First-principles data

As measured, unstrained ZnS (phase not stated) has an electron mass of 0.28 m_e (at Γ).
Q: What does LDA give for 10H-ZnS (biaxially strained by -0.8% in the (0001) plane)?
A: The mean electron mass is 0.17 electron masses.

Task: estimate the PBEsol result for SnSi<sub>3</sub>C<sub>4</sub> (Amm2) (ε_[100] = -0.8%, uniaxial).
Answer: volume 12 Å³ per atom

Task: estimate the PBE+D3(BJ) result for HfTiCl<sub>8</sub> (P2) (ε_[001] = +1.5%, uniaxial).
Answer: energy relative to the unstrained cell 0.218 meV/atom and uniaxial stress, positive in tension 0.175 GPa

In experiments on BaTiO3 (Pm-3m), the volume is 12.86 Å³/atom (diffraction).
Task: estimate the PBEsol result for cubic BaTiO3 (Pm-3m).
Answer: volume 13 Å³ per atom

Q: What does PBEsol give for TiAl3-type Pd<sub>3</sub>In (I4/mmm configuration 2 prior to optimization)?
A: The density of states within about 0.2 eV of the Fermi level is 0.417 states/eV per atom, the mean Fermi velocity is 6.319 10⁵ m/s, the shear modulus (Hill average) is 52.44 GPa, the Young's modulus (Hill average) is 142.9 GPa, the elastic constant C11 is 225.5 GPa and the elastic constant C12 is 128.3 GPa.

Task: estimate the PBEsol result for Ga<sub>3</sub>SbAs<sub>2</sub> (P3m1).
Answer: volume 25 Å³ per atom

In the lab, unstrained Rb4SnO4 (P-1) shows a volume of 22.45 Å³/atom (293 K, diffraction).
Q: What does WC give for Rb<sub>4</sub>SnO<sub>4</sub> (P-1) (ε_[100] = +2%, uniaxial)?
A: The volume is 22 Å³ per atom.

Task: estimate the PBEsol result for Ge<sub>5</sub>Sn<sub>7</sub> (Pmm2).
Answer: energy of formation 0.0 eV per atom

Task: estimate the PBE+D3(BJ) result for CdI2-type MgBr2 (P-3m1) (remark: without LO-TO splitting).
Answer: top optical phonon 304 cm⁻¹

Q: What does LDA give for Ga<sub>6</sub>Al<sub>2</sub>TeSe<sub>7</sub> (P3m1) (biaxially strained by +1% in the (10-10) plane)?
A: The hole mass (harmonic mean over directions) is 0.260 m_e.

Q: What does PBEsol give for Ca<sub>5</sub>OS<sub>4</sub> (I4/mmm) (fixed Pb<sub>5</sub>OS<sub>4</sub> cell)?
A: The theoretical band gap is 2.2 eV.

Task: estimate the PBE result for PbSi<sub>2</sub>C<sub>3</sub> (P3m1).
Answer: volume 13 Å³ per atom

Task: estimate the PBE+D3(BJ) result for WReS4 (P-3m1).
Answer: energy of formation -0.7 eV per atom

Q: What does PBEsol give for B<sub>4</sub>SbP<sub>3</sub> (P-43m) (biaxially strained by +3% in the (110) plane)?
A: The hole mass (harmonic mean over directions) is 0.317 m_e.

Task: estimate the PET-OMat-S (machine-learned potential) result for alpha-SrSi<sub>2</sub>.
Answer: shear modulus (Hill average) 29.98 GPa, Young's modulus (Hill average) 76.83 GPa, elastic constant C11 83.89 GPa, elastic constant C12 45.84 GPa, elastic constant C44 40.68 GPa and Poisson's ratio (Hill average) 0.281

Q: What does PET-MAD-S 1.6 (machine-learned potential) give for a two-dimensional crystal of InSe (biaxial in-plane strain ε = +1%)?
A: The lowest optical phonon at the zone centre (negative if imaginary) is 33.32 cm⁻¹.

Task: estimate the PBEsol result for TiHfCN (Cm) (+1.5% strain along [010], no Poisson relaxation).
Answer: density of states within about 0.4 eV of the Fermi level 0.289 states/eV per atom, energy relative to the unstrained cell 3.800 meV/atom and uniaxial stress, positive in tension 7.644 GPa

In experiments on InN (P63mc), the volume is 15.39 Å³/atom (diffraction).
Task: estimate the PBEsol result for rocksalt InN (Fm-3m).
Answer: volume 12 Å³ per atom

Q: What does MACE-MPA-0 (machine-learned potential) give for Pb<sub>3</sub>HgTe<sub>4</sub> (R3m) (remark: without LO-TO splitting)?
A: The top optical phonon is 128 cm⁻¹.

Task: estimate the r2SCAN result for Mg<sub>4</sub>HfSiO<sub>8</sub> (C2/m) (at a pressure of 16 GPa).
Answer: volume 10 Å³ per atom

Q: What does SevenNet-l3i5 (machine-learned potential) give for SnSrHf<sub>2</sub>O<sub>6</sub> (Amm2)?
A: The energy of formation is -2.9 eV per atom.

Q: What does PBEsol give for SnGeSi<sub>2</sub>O<sub>8</sub> (P3m1)?
A: The energy of formation is -2.0 eV per atom.

In the lab, Ni3P2O8 (P21/c) shows a volume of 10.65 Å³/atom (diffraction).
Q: What does PBEsol give for sarcopside-type Ni<sub>3</sub>P<sub>2</sub>O<sub>8</sub>?
A: The volume is 10 Å³ per atom.

Task: estimate the PBEsol result for H<sub>2</sub>Mg<sub>2</sub>SiO<sub>5</sub> (Imm2) (ε<sub>biax</sub> = +2% in the (001) plane, all other strains zero).
Answer: mean electron mass 0.46 electron masses